Computed values

WMoS3Se (space group Pmc21), sheet, 3 layers by r2SCAN+D3(BJ) (remark: doubtful) => ionization energy 5.8 eV
BaTeO4 (space group P2_1/c), (0 0 1) surface, 6.8 Å thick film by PBEsol+D3(BJ) => ionization energy 5.2 eV
CdCa2Sb2 (space group Pnma), (0 1 0) surface, 9.2 Å thick film by r2SCAN+rVV10 => ionization energy 4.3 eV
Cr2MnO8, nanosheet by HSE06 => ionization energy 9.9 eV
Al4GaPAs4 (space group Imm2), (1 0 0) surface, 8.0 Å thick film by HSE06 => ionization energy 5.9 eV
ZrSnSe4 (space group P2/c), sheet, 1 layer by LDA => ionization energy 6.1 eV
HgTl2Br4 (space group C2/m), (1 1 0) surface, 8.4 Å thick film by TASK => ionization energy 6.7 eV
Ga2In3AsSb4 (space group Cm), (0 1 0) surface, 8.9 Å thick film by HISS => ionization energy 5.2 eV
Hf3Zr2S8Te2 (space group Cm), sheet, 2 layers by r2SCAN+D3(BJ) => ionization energy 5.3 eV
ZrCu2F8 (space group I422), (1 0 1) surface, 9.4 Å thick film by HISS => ionization energy 11.5 eV
HgZn4STe4 (space group R3m), (11-20) surface, 8.5 Å film by PBEsol => ionization energy 5.3 eV
HfTeH2 (space group R3m), (11-20) surface, 7.1 Å film by r2SCAN => ionization energy 5.1 eV
MoO2Cl2 (space group Pmc2_1), nanosheet, 2-layer by HISS+SOC => ionization energy 9.6 eV
Al3In2P2As3 (space group C2), (1 0 0) surface, 13.6 Å thick film by HISS => ionization energy 5.2 eV
RhSbS (space group P2_13), (0 0 1) surface, 12.0 Å thick film by mTASK => ionization energy 4.7 eV
In2S2Se (space group C2/c), (0 0 1) surface, 6.0 Å thick film by PBEsol => ionization energy 5.7 eV
PH4I (space group P4/nmm), nanosheet, 1-layer by r2SCAN+D3(BJ) => ionization energy 6.2 eV
Mo2Se3Te (space group C2/m), sheet, 1 layer by optB88-vdW (remark: doubtful) => ionization energy 5.5 eV
RhAgRb2Cl6 (space group P-3m1), (10-10) surface, 12.0 Å thick film by r2SCAN+D3(BJ)-ATM => ionization energy 5.2 eV
ZnHgTe2 (space group Pmn2_1), (1 0 0) surface, 6.6 Å thick film by LDA => ionization energy 5.3 eV
Ga4InAs5 (space group I-4m2), (1 0 0) surface, 8.1 Å thick film by vdW-DF3-opt1 => ionization energy 5.1 eV
ilmenite SnZnO3, (0001) surface, 14.0 Å thick film by PBEsol => ionization energy 6.9 eV
In2F3 (space group C2/m), (010) surface, 8.6 Å film by HSE06 => ionization energy 5.5 eV
NaCl-type SnSe, (0 0 1) surface, 14.9 Å thick film by PBEsol+SOC => ionization energy 4.1 eV; vs measured: SnSe (orthorhombic (GeS-type, Pnma)): ionisation energy = 4.92 eV ((100) face, XPS secondary cut-off)